First-principles data

formula; space group; system; method; remark; top optical phonon [cm-1]; measured
BaMg2H6; P4/mmm; -; AM05+SOC; without LO-TO splitting; 1734; -
Cs2SnCl5Br; I4mm; -; PET-OMat-S+D3(BJ) (machine-learned potential); without LO-TO splitting; 284; -
ScCuNiSn; F-43m; -; PET-OMat-S (machine-learned potential); without LO-TO splitting; 232; -
Cu2ZnSnSeTe3; Cm; +3% (001) biaxial strain, out-of-plane dimension fixed; r2SCAN; without LO-TO splitting; 187; -
Sc2VC2; C2/c; -; PBEsol; without LO-TO splitting; 694; -
CsCl-type IrAl; -; [001] axis strained uniaxially by -2.25%; HSE06; without LO-TO splitting; 300; -
ZnS; P3m1; (11-20) biaxial strain, ε = -2%; PBEsol; without LO-TO splitting; 350; unstrained ZnS (F-43m): highest zone-centre phonon = 277.5 cm⁻¹ (16 K, Raman scattering)
Cu3GeN; Pm-3m; -; PET-MAD-S 1.6 (machine-learned potential); without LO-TO splitting; 544; -
NaAlBiH; P6_3mc; -; PBEsol; without LO-TO splitting; 1592; -
LuRhF6; R-3; -; BLYP; without LO-TO splitting; 567; -
ordered Hf0.25Zr0.75P; Pm-3m; -; PBEsol; without LO-TO splitting; 353; -
Cs2OsO2Br4; C2/m; -; r²SCAN+D3(BJ)-ATM; without LO-TO splitting; 953; -
In3Al3NP5; P3m1; at 1.5 GPa; PET-OMat-S (machine-learned potential); without LO-TO splitting; 506; -
Ga2Al2N3P; P3m1; +0.8% biaxial strain in the (0001) plane; r2SCAN; without LO-TO splitting; 742; -
Y3ZnCu2; P4/mmm; -; PBEsol; without LO-TO splitting; 165; -
Ta2Ru; P-3m1; -; HSE06; without LO-TO splitting; 212; -
Zr2AgAl; P4/mmm; -; HSE06; without LO-TO splitting; 299; -
Sc4PS4; I4/m; -; PBEsol; without LO-TO splitting; 358; -
Mo2GaC; C2/m; -; HSE06; without LO-TO splitting; 648; -
PdNi2AgSn2; Cmmm; +2.4% (100) biaxial strain, out-of-plane dimension fixed; PBEsol; without LO-TO splitting; 216; -
Bi5SbWO12; P1; +4.5% biaxial strain in the (010) plane; r2SCAN; without LO-TO splitting; 837; -
ordered Cd0.25Zn0.75S; P3m1; -; r2SCAN; without LO-TO splitting; 344; -
CuZnHgBS4; I-4; -; PBEsol; without LO-TO splitting; 644; -
ordered In0.2Al0.8Sb0.2As0.8; Imm2; +1.5% (001) biaxial strain, out-of-plane dimension fixed; r2SCAN; without LO-TO splitting; 360; -